compound  symmetry  system  method  remark  result  experimental value
CdInAsS  R3m  -  r2SCAN-L  -  effective mass of electrons 0.04 m_e  -
P2ScY2Zr  Immm, #71  -  HSE06  -  density of states within about 0.2 eV of the Fermi energy 0.830 states/eV per atom; Hill shear modulus 62.12 GPa; isotropic Young's modulus in the Voigt–Reuss–Hill (VRH) scheme 152.2 GPa; Poisson's ratio (Voigt–Reuss–Hill average) 0.225; isotropic aggregate V_P 5.913 km s⁻¹; polycrystalline transverse sound velocity 3.524 km s⁻¹  -
alpha-ZrNCl  Pmmn  -  vdW-DF3-opt1  -  V/N 19.5 Å³/atom  ZrNCl (R-3m): volume = 17.29 Å³/atom (diffraction)
ordered K0.5Na0.5MgSn2O5F  C2/m, #12  -  SOGGA11  -  calculated VBM–CBM gap 2.75 eV  -
FeGe2  Fmmm, #69  -  HSE06  -  calculated VBM–CBM gap 0.00 eV  FeGe2 (I4/mcm): band gap = 0 eV (metallic, no gap)
AlCuNiTi  P6_3mc, #186  -  r2SCAN+rVV10  -  calculated VBM–CBM gap 0.00 eV  -
AuIr2Ti  P4/mmm, #123  -  PBEsol  -  Debye temperature from elastic wave velocities 379.8 K  -
Ag2BeS4Si  I-4, #82  -  LDA  doubtful: it includes the strain energy of another functional's geometry  heat of formation -0.62 eV atom⁻¹  -
P3Y2Zr  I4/mmm, #139  +0.5% biaxial strain in the (001) plane  PBEsol  without LO-TO splitting  highest optical phonon frequency at Γ 339 cm^-1  -
YSc3Ga2N6  P2/m  on the lattice of YSc3In2N6  vdW-DF3-opt2  -  calculated E_g (direct) 0.269 eV  -
LaNiTi2  P4/mmm, #123  -  r²SCAN  without LO-TO splitting  highest optical phonon frequency at Γ 232 cm^-1  -
Mo2IrRh  I4/mmm  -  r2SCAN+rVV10  -  V/N 14.5 Å³/atom  -
LaS4Sc3  Pm-3m, #221  -1.5% biaxial strain in the (001) plane  r²SCAN  -  density of states within about 0.2 eV of the Fermi energy 0.549 states/eV per atom; strain-induced change in total energy 7.282 meV atom⁻¹; average of the two in-plane principal stresses (tension taken as positive) -4.037 GPa  -
BeCdSeTe  Pmm2  +1.5% biaxial strain in the (100) plane, other dimensions held  PET-MAD-S 1.6 (machine-learned potential)  without LO-TO splitting  highest optical phonon frequency at Γ 447 cm^-1  -
ordered CuIn0.5Ga0.5W2O8  C2, #5  -  MACE-MPA-0 (machine-learned potential)  -  bulk modulus K 121 GPa  -
D1a Ni4W  -  -1.2% uniaxial strain along [110]  r²SCAN  -  lattice parameter c 3.539 Å; D_calc 12.29 g cm⁻³; avg. NN distance r_NN 2.500 Å; minimum distance from W to its nearest neighbors 2.511 Å; longest center-to-vertex distance in the W coordination polyhedron 2.539 Å; mean strain normal to the load axis 0.428 %  unstrained Ni4W (β, D1a MoNi4-type, I4/m): a = 5.73, c = 3.533 Å
At4CsFr3  Im-3m, #229  -  HSE06  -  heat of formation -1.75 eV atom⁻¹  -
La2LuO6Sc  P-6m2, #187  -  revPBE0+SOC  -  calculated E_g (direct) 3.831 eV  -
B7N4P3  I-4m2  -  AM05  -  effective mass of electrons 0.33 m_e  -
ordered Cs0.5K0.5HI2  I422, #97  -  M11-L  doubtful  directionally averaged hole effective mass (harmonic mean) 1.188 m_e  -
GaHf2Sb3  P-4m2, #115  at 6 GPa  TPSS  -  V/N 20.8 Å³/atom  -
GaGd3O  P-4m2, #115  on the lattice of Gd3AlO  PBEsol  -  avg. NN distance r_NN 2.558 Å; mean distance between the gallium site and the 12 closest atoms 3.342 Å  -
C4HfMo2Si  P3m1, #156  -  HSE06  -  density of states within about 0.2 eV of the Fermi energy 0.255 states/eV per atom; Hill shear modulus 76.84 GPa; isotropic Young's modulus in the Voigt–Reuss–Hill (VRH) scheme 205.7 GPa; elastic stiffness constant C11 356.6 GPa; elastic stiffness constant C12 222.3 GPa; elastic stiffness constant C13 113.6 GPa  -
AsBiSTe2  P2/m, #10  -  MS1  doubtful: it includes the strain energy of another functional's geometry  heat of formation -0.09 eV atom⁻¹  -